PBEsol predicts that AlInO3 (R3c) has a formation energy of -2.34 eV/atom.

r2SCAN predicts that FeCoB2 (I-4m2) has a density of states within about 0.4 eV of the Fermi level of 0.401 states/eV per atom, a spin polarisation near the Fermi level of -31.21 % and a largest spin moment on one atom of 1.852 μB.

PBEsol predicts that the neutral point defect V$_{Cs}$ in monoclinic cesium dihydrogen phosphate (CsH$_2$PO$_4$) (P2$_1$/m, #11) (32-atom cell) has a mean outward shift of the defect site's first shell of neighbours of -0.016 Å and a largest shift of a host atom of 0.231 Å.

PBE predicts that Cs2Se3 (Cmc21) has a lattice constant a of 8.124 Å, a lattice constant b of 11.79 Å, a lattice constant c of 8.518 Å, a density of 4.092 g/cm³, a mean distance to the nearest neighbour of 2.890 Å and a mean distance from Cs to its 8 nearest neighbours of 3.807 Å. Experimentally, it has a = 8.015, b = 11.406, c = 8.282 Å (diffraction, on the paper's own axes).

MACE-MPA-0 (machine-learned potential) gives ScIn2AlN4 (Pmmm) a shear modulus (Hill average) of 107.1 GPa, a Young's modulus (Hill average) of 270.9 GPa and a highest zone-centre vibration of the computed cell of 587.5 cm⁻¹.

PBE predicts that the point defect Pb$_{Bi}$ in bismuth-I (12.5% Pb) has a lattice constant a of 4.507 Å, a lattice constant c of 12.11 Å, a mean distance from the doped site to its 3 nearest neighbours of 3.273 Å and a change in volume per atom of -2.885 %.

LDA gives the (100) surface of ZrO2 (P42/nmc) (9.0 Å film) an ionization energy of 5.46 eV.

r2SCAN gives the neutral point defect V$_{Sc}$ (site 2 of 3) in monoclinic InScN$_2$ (Cm, #8) (36-atom cell, from the pure elements) a formation energy of 10.38 eV.

PBEsol predicts that the (10-10) surface of AuCuSn2 (P-3m1) (3.7 Å film) has a density of states within about 0.2 eV of the Fermi level of 0.530 states/eV per atom.

PBEsol gives hexagonal Ca$_3$S$_2$Se (P$\bar{6}$m2, #187) a volume of 23.5 Å³/atom.

PBE+D3(BJ) gives a two-dimensional (2D) nanosheet of orthorhombic Ti$_2$N$_2$ClBr (Pmm2, #25) (2 layers) (remark: doubtful) an electron affinity of 5.54 eV.

SevenNet-l3i5 (machine-learned potential) gives a two-dimensional (2D) nanosheet of monoclinic Ge$_2$SSe (P2$_1$/m, #11) (1 layer) (remark: doubtful: it includes the strain energy of another functional's geometry) a formation energy of -0.20 eV/atom.